Formula & Symmetry & Case & Method & Remark & Result & measured \\
\hline
SrGeN2O8 & C2/m & - & HSE & - & computed energy band gap 4.74 eV & - \\
Lu3Cu3SeS5 & P31m & +4.5% shear strain between [1-100] and [11-20] & HSE & doubtful & CBM effective mass 0.62 m0 & - \\
WRu$_6$Al$_5$ & Cmmm & - & optB86b-vdW & - & N(E) within ~0.4 eV of E$_F$ 0.535 states/eV per atom & - \\
K$_9$NTe$_3$ & Pm$\bar{3}$m & - & PBE0-1/3 & - & computed energy band gap 1.92 eV & - \\
triclinic BiNbO$_4$ & - & +0.5% (010) biaxial strain & r²SCAN & - & hole effective mass m$_h$* harmonically averaged over directions 1.400 m0; strain energy per atom 0.245 meV/atom; average of the two in-plane principal stresses (tension taken as positive) 0.900 GPa & - \\
BaScRhO$_6$ & P$\bar{3}$1c & - & HSE & - & maximum atom-resolved spin moment 1.159 μ_B & - \\
Sr$_2$PtCu & P6$_3$/mmc & -3% (0001) biaxial strain & HSE & - & cell volume per atom 31.4 Å³ per atom & - \\
β-Zn$_2$V$_2$O$_7$ & C2/m & - & HSE & - & computed energy band gap 3.47 eV & - \\
Cs3ScF6 & Fm-3m & on the lattice of Cs3TbF6 & GGA-PBEsol & - & CBM effective mass 0.48 m0 & - \\
Hf3Zr2TiAu6 & Cmm2 & - & PET-MAD-S 1.6 (machine-learned potential) & - & wavenumber of the lowest-lying optical phonon at the Brillouin zone centre (negative if imaginary) 51.79 cm^-1 & - \\
LaFeSi & P4/nmm & - & r2SCAN+SOC & - & N(E) within ~0.2 eV of E$_F$ 0.918 states/eV per atom & - \\
Zr$_2$Au$_4$Zn$_3$ & C2/m & - & HSE & - & computed energy band gap 0.00 eV & - \\
Ni$_2$Fe$_2$Co$_2$Pd & Cm & R3m site ordering, fraction of unlike pairs = 0% & HSEsol & doubtful: the cells may be in different spin or electronic states, so their differences needn't come from the stated change & magnetic moment 1.70 μB/atom & - \\
AuAgS$_4$ & P2/c & - & PET-OMat-S (machine-learned potential) & - & wavenumber of the lowest-lying optical phonon at the Brillouin zone centre (negative if imaginary) 42.51 cm^-1 & - \\
YOI & P4/nmm & - & rev-vdW-DF2 & - & ρ$_{calc}$ 5.454 g/cm3; average nearest-neighbor distance ⟨d$_{NN}$⟩ 2.615 angstrom; cell length a 3.922 angstrom; cell parameter along the c axis 9.176 angstrom; average nearest-neighbor distance at the 4-coordinate Y site 2.244 angstrom & a = 3.93 Å \\
C$_4$H$_5$NO$_4$S & P$\bar{1}$ & +4.5% (001) biaxial strain, out-of-plane dimension fixed & B3LYP & - & computed energy band gap 5.42 eV & - \\